Calculated properties

Co10NiCu [P3m1], -1.6% biaxial strain in the (0001) plane / PBE / calculated band gap: 0.0 eV
hexagonal boron nitride / HSE06 / calculated band gap: 4.8 eV; vs lab value: band gap = 5.9 eV (h-BN, approximate)
BaPdO2 [P4/mmm] / LDA / calculated band gap: 0.0 eV
Y2O3 (yttrium sesquioxide) [R-3c] / PBE0@PBE / calculated band gap: 6.9 eV; vs lab value: Y2O3 (cubic, Ia-3): band gap = 5.6 eV
HfO2 [P42/nmc] / PBE0@PBE / calculated band gap: 7.2 eV; vs lab value: HfO2 (phase not stated): band gap = 6.0 eV (gate dielectric)
GaAlO3 [R3m], +1% biaxial strain in the (0001) plane / PBEsol / calculated band gap: 2.5 eV; vs lab value: GaAlO3 (alloy, R-3c): band gap = 6.45 eV (film, XPS energy-loss onset)
GaScN2 [P-6m2] / GW (G₀W₀@PBEsol) / calculated band gap: 1.2 eV
Sr3Ca3Au2ZnHg [Amm2] / PBEsol / calculated band gap: 0.0 eV